First-principles data

GGA-PBE predicts that the CdAu3(114) surface [I4/mmm] has an E_surf of 0.67 J/m^2.
B3LYP-D3(BJ) saddle energies with OrbMol vibrations in transition-state theory gives BMe(SC(C)(C)C)(SC(C)C), 150 °C a log10 of the oxide selectivity of 0.12.
r2SCAN gives WS2–MoS2 alloy (25% MoS2) doped with Nb to 10^20.62 cm⁻³, grown at 1000 °C, anion share 1 and a hydrogen partial pressure of 10^−4 bar, with a post-growth anneal at 675 °C (remark: hydrogen from H2 or its compound with the anion, whichever gives it the lower chemical potential) a log10 of the free hole concentration p in cm⁻³ of 20.62 and a supersaturation (μ − μ_sat) of -0.00437 eV.
r2SCAN meta-GGA predicts that Ir5Ga4Bi [P4/mmm] (no spin) has an enthalpy of formation of -0.23 eV/atom.
HSE06 hybrid DFT predicts that CdSb2O6 [P4_2/mnm] has a calculated energy band gap of 1.98 eV. When CdSb2O6 (P-31m) is measured, the optical gap is 3.48 eV (at an unstated temperature, from a diffuse-reflectance Tauc plot, on a powder).
r2SCAN meta-GGA predicts that Zr2Sr3O7 [I4/mmm] has a cell volume per atom of 14.9 A^3/atom.
r2SCAN meta-GGA gives AlZr4YC4 [R3m] a magnetic moment per atom of 0.00 μ_B/atom.
r2SCAN meta-GGA gives CaH2P2O7 [C2/c] a cell volume per atom of 11.9 A^3/atom.
PBEsol predicts that Ge: germanium with 2 O and 1 Si added, structure 1f8617 has an energy change from the start of -1.95 eV.
RPBE predicts that the SnCdNd(101) surface [Pnma] has an adsorption energy of atomic hydrogen at the GGA-RPBE level of -0.25 eV, a RPBE adsorption energy of CH3 of 0.65 eV and a RPBE adsorption energy difference ΔE_H − ΔE_CH3 of -0.90 eV.
r2SCAN+rVV10 predicts that PtPo2 [P-3m1] has a crystal density of 12.28 g/cm3, a decomposition energy (negative if stable) of -55 meV/atom, an atomization energy per atom of 3.96 eV/atom and a Fermi-level density of states of 0.43 per eV per atom.
r2SCAN meta-GGA gives Ce4H7N7 [Cm] an enthalpy of formation of -0.94 eV/atom.